DFT results

InGaScSb3 in I4mm, Zr substituting for In, 1 in 5 | r2SCAN | lattice parameter a 4.058 Å | lattice constant c 20.07 Å | average bond length at the dopant site (5 nearest neighbors) 2.864 Å | change in average atomic volume 1.572 %
La2ScAlO6 in R-3, #148 | PBE | lattice parameter a 5.615 Å | lattice constant c 13.53 Å | volumetric mass density 6.009 g cm⁻³ | mean nearest-neighbour (NN) spacing 2.046 Å | minimum nearest-neighbour distance 1.933 Å
FeSi-type chromium monosilicide | PBEsol | cell volume per atom 11.8 Å³ per atom; vs observed: volume 12.33 Å³/atom (diffraction)
(100)-oriented MnP-type nickel germanide surface, 8.1 Å thick film | PBE | mean nearest-neighbour (NN) spacing 2.381 Å | vertical distance between the film's topmost and bottommost nuclei 7.330 Å | minimum nearest-neighbour distance 2.344 Å
InAlN2 in Pmc2_1, #26, neutral Al vacancy, supercell size: 32 atoms | PBE | total magnetization of the cell 3 Bohr magnetons | maximum site-projected spin moment 0.472 Bohr magnetons
(11-20)-oriented wurtzite cadmium telluride surface, 11.7 Å thick film | PBE+D3 | IP 5.34 eV; vs observed: CdTe (phase not stated): ionisation energy 5.78 eV (p-type, quoted as hole affinity)
(010)-oriented Zn5S4Se surface in Cm, #8, 5.7 Å thick film | PET-OMAD-S (machine-learned potential) | surface energy σ 0.51 J m⁻²
CuAg3 in Pm-3m, #221 | EAM (force field) | cell volume per atom 15.8 Å³ per atom